First-principles data

orthorhombic Cd4S2SeTe (Pmm2, #25), at a pressure of 1.5 GPa by r²SCAN+rVV10 => density of states within about 0.2 eV of the Fermi level 0.133 states/eV per atom
orthorhombic ScPtZn (Cmcm, #63) by AM05 => density of states within about 0.2 eV of the Fermi level 0.496 states/eV per atom
Cu (copper) by PBEsol => density of states within about 0.2 eV of the Fermi level 0.296 states/eV per atom, mean Fermi velocity 10.98 10⁵ m/s, shear modulus (Hill average) 59.10 GPa, Young's modulus (Hill average) 158.3 GPa, Poisson's ratio (Hill average) 0.340, longitudinal speed of sound in a polycrystal 5.117 km/s [measured: shear modulus = 44 GPa (approximate value), Young's modulus = 120 GPa (hard drawn), Poisson's ratio = 0.346, longitudinal speed of sound = 4.7 km/s (polycrystal, 293 K)]
C54 titanium disilicide, +2% (001) biaxial strain by WC => density of states within about 0.2 eV of the Fermi level 0.371 states/eV per atom
rhombohedral MgAl (R-3m, #166) by optB88-vdW => density of states within about 0.2 eV of the Fermi level 0.388 states/eV per atom
GeSi3C3Sn (P3m1) by r²SCAN+rVV10 => density of states within about 0.2 eV of the Fermi level 0.188 states/eV per atom
hcp metallic silver (P63/mmc, #194) by r2SCAN => density of states within about 0.2 eV of the Fermi level 0.266 states/eV per atom, mean Fermi velocity 14.43 10⁵ m/s
rhombohedral SnZnTe2 (R-3m, #166), in the PbZnTe2 lattice by LDA => density of states within about 0.2 eV of the Fermi level 0.319 states/eV per atom, mean Fermi velocity 7.956 10⁵ m/s